When M-type LuTaO4 ([001] axis strained uniaxially by -0.5%) is calculated with HSE06, the theoretical band gap is 5.75 eV.
When K2GeH6 (Fm-3m) (on the lattice of K2SiH6) is calculated with HSE06, the theoretical band gap is 1.93 eV.
In experiments on GeS0.25Se0.75 (alloy, Pnma), the band gap is 1.27 eV (nanostructure, diffuse reflectance). When Ge4Se3S (Pm, #6) is calculated with HSE06, the theoretical band gap is 1.49 eV.
We ran DD-r2SCANH on MgSO4 (Pmn2_1, #31) and found that its theoretical band gap is 10.39 eV.
We ran HSE06 on SnGe3Si6 (Imm2, #44) (ε_biax = -3% in the (100) plane) and found that its theoretical band gap is 0.15 eV.
We ran HSE06 on scheelite SrWO4 and found that its theoretical band gap is 6.07 eV.
We ran HSE06 on MgCd2STe2 (C2) and found that its theoretical band gap is 1.24 eV.
We ran r2SCAN on Sn3SiGe4 (Pmm2, #25) (external pressure of 3 GPa) and found that its theoretical band gap is 0.00 eV.
We ran GW (G0W0 from HSE06) on CsMgRhCl6 (P312, #149) and found that its theoretical band gap is 5.04 eV.
When Ag2B (Pnnm, #58) (constrained to the Pd2B lattice) is calculated with HSE06, the theoretical band gap is 0.00 eV.
We ran HSE06 on MgC2 (P4_2/mnm, #136) and found that its theoretical band gap is 3.77 eV.
When SrZrAu2Zn2 (P-3m1) is calculated with r2SCAN+SOC, the theoretical band gap is 0.00 eV.
When RhPt3 (Pmmm, #47) is calculated with vdW-DF-C09, the theoretical band gap is 0.00 eV.
We ran r2SCAN+SOC on Ti3Mo3RhCu (R3, #146) and found that its theoretical band gap is 0.00 eV.
In experiments on unstrained TaNO (P21/c), the band gap is 2.4 eV (powder, metal-loaded photocatalyst). When delta-TaNO (ε_biax = -3% in the (001) plane) is calculated with LC-ωPBE, the theoretical band gap is 8.09 eV.
When HgZn3S4 (P-43m, #215) is calculated with HSE06, the theoretical band gap is 2.41 eV.